DFT results

Crystal	Symmetry	System	Method	Remark	Theoretical electronic band gap [eV]	expt.
TiTaWAl	-	slab cut parallel to the (110) plane, with a thickness of about 12 Å	HSE06 hybrid DFT	-	0.00	-
AuCu3-type YbSn₃	-	(111) surface plane, t_film = 10.7 Å	DFT (PBEsol)	4f levels left out	0.00	-
Hf₂TiMoN₂	Amm2	(010) surface plane, t_film = 11.2 Å	HISS	-	0.00	-
MoMnAs	F-43m	(110) surface plane, t_film = 9.9 Å	r2SCAN meta-GGA	doubtful	0.00	-
BaSr2Sc2O6	I4/mmm	-	SCAN+rVV10	-	2.25	-
HfZrN	P3m1	(11-20) surface plane, t_film = 11.3 Å	r²SCAN+SOC	-	0.00	-
Ba₃Pd₃Cu	-	slab cut parallel to the (001) plane, roughly 15 angstroms thick, using the ordered phase's crystallographic axes	HSE06 hybrid DFT	-	0.00	-
Ga4N2PAs	Cm	(010) surface, 7.1 Å film	HSE06 hybrid DFT	-	1.57	-
IrAsTe	P2₁3	-	HSE06 hybrid DFT	-	1.53	-
Y5Bi4Se	I4/m	(100) surface, 14.5 Å film	HISS	-	0.00	-
TiNbGe	I4/mmm	-	HSE06 hybrid DFT	-	0.00	-
SrPt2Ge	P63/mmc	(10-10) surface, 7.5 Å film	WC	-	0.00	-
TiCu₂Al	P6₃/mmc	-	HSE06 hybrid DFT	-	0.00	-
Cd₂HgTe₃	Cc	(010) surface plane, t_film = 13.8 Å	HSE06 hybrid DFT	-	1.57	-
ZnCd₂Hg₄STe₆	Cm	-	DFT (PBEsol)	-	0.00	-
fcc ruthenium metal	-	-	DFT-LDA	-	0.00	Ru (P63/mmc): band gap 0 eV (a metal, no gap)
Cd₆S₅Se	C222	-	optB88-vdW	-	0.85	-
strontium nitride hydride	R-3m	(10-10) surface plane, t_film = 5.4 Å	sX-LDA	-	0.29	-
Rb₃TlTa₂S₂Br₁₀	Pmm2	-	HSE06 hybrid DFT	-	2.71	-
CuSn₂	-	slab cut parallel to the (001) plane, approx. thickness 12 Å, In instead of the outermost Sn	HSE12	-	0.00	-
ScV₂	I4/mmm	(110) surface plane, t_film = 9.0 Å	DFT (PBEsol)	-	0.00	-
Ni₂Cu	I4₁/amd	(001) surface plane, t_film = 10.5 Å	HSE06 hybrid DFT	-	0.00	-
Sc₂Pd₄ZnIn	R-3m	(10-10) surface plane, t_film = 5.2 Å	HSE06 hybrid DFT	-	0.00	-
La₂Ni₂O₅	P4₂/m	(110) surface plane, t_film = 9.3 Å	HSE06 hybrid DFT	-	2.15	-
SrScAs	P4/nmm	-	OFR2	-	0.00	-
Sc₃ZnAl₂	P4/mmm	(101) surface plane, t_film = 12.5 Å	HISS	-	0.00	-
CaAg₂S₂	P-3m1	(11-20) surface plane, t_film = 6.2 Å	TM	-	1.10	-
SnHg3Se4	I-42m	-	SCAN	-	0.23	-
Li₂PbGeS₂Se₂	P2	-	HSE06 hybrid DFT	-	2.63	-
TiRh₂	Cmmm	-	HISS+SOC	-	0.00	-
Sr₂AuIn₃	Cm	-	PBEsol+D3(BJ)	-	0.00	-
SrCaNb₂O₆	I-42m	(100) surface plane, t_film = 8.4 Å	PBEsol+DMFT	-	0.00	-